DFT results

HISS run on Mg2ScPd2(0001) surface (P-3m1, trigonal), 11.0 Å film finished: calculated band-gap energy = 0.00 eV
evGW0@PBEsol run on Ga2SiSe (I-42d, tetragonal) finished: calculated band-gap energy = 1.73 eV
HSE06 run on LaRhGe (I41md), (110) surface, 7.6 Å film finished: calculated band-gap energy = 0.00 eV
HSE06 run on MnAgIn2SeS3 (Cm, monoclinic) finished: calculated band-gap energy = 0.00 eV
r2SCAN run on FeBi2 (I4/mcm) finished: calculated band-gap energy = 0.00 eV
r²SCAN+D3(BJ) run on WZ indium arsenide (remark: doubtful: the gap is so narrow that the bands may be crossed or inverted) finished: calculated band-gap energy = 0.13 eV; vs measured: InAs (wurtzite, P63mc): band gap 0.48 eV (nanostructure, 10 K, polarized photocurrent spectroscopy)
HISS run on SrHN(110) surface (Cmcm, orthorhombic), 12.0 Å film finished: calculated band-gap energy = 2.54 eV
HSE06 run on ScNiSn (F-43m) finished: calculated band-gap energy = 0.00 eV